Simulation summary

- monoclinic K<sub>7</sub>RbH<sub>2</sub>Cl<sub>2</sub>Br<sub>4</sub> in Cm: DFT-HSE06 average volume per atom 33 Å^3/atom
- RbMo3Se3 in P6_3/m, (0001)-oriented surface, 11.2 Å thin film: DFT (LDA) E<sub>vac</sub> − E<sub>F</sub> 4.6 eV
- cubic barium palladium silicide BaPdSi in P2<sub>1</sub>3, (001) face, 6.6 Å thick film: DFT-r2SCAN average DOS within approximately ±0.2 eV of the Fermi level 0.512 states/eV per atom
- monoclinic molybdenum phosphide Mo<sub>8</sub>P<sub>5</sub> in Pm, neutral Va<sub>P</sub> center (site 3 of 5), 26-atom simulation cell: r²SCAN+SOC average DOS within approximately ±0.4 eV of the Fermi level 0.612 states/eV per atom
- monoclinic potassium sodium lead oxide K<sub>2</sub>Na<sub>2</sub>PbO<sub>4</sub> in C2/m: DFT-r2SCAN effective mass of electrons 0.39 mₑ
- cubic gold tin antimonide AuSnSb in P2<sub>1</sub>3, (001) face, 10.0 Å thick film: DFT-HSE06 E<sub>vac</sub> − E<sub>F</sub> 4.4 eV
- monoclinic PbSeO<sub>4</sub> in P2<sub>1</sub>/c: r²SCAN+rVV10 calculated band-gap energy 4.0 eV; vs expt.: band gap 4.3 eV (powder, diffuse reflectance)
- tetragonal Ni-In compound NiIn<sub>3</sub> in P4<sub>2</sub>/mnm, (100) face, 16.9 Å thick film: DFT-PBEsol E<sub>vac</sub> − E<sub>F</sub> 4.2 eV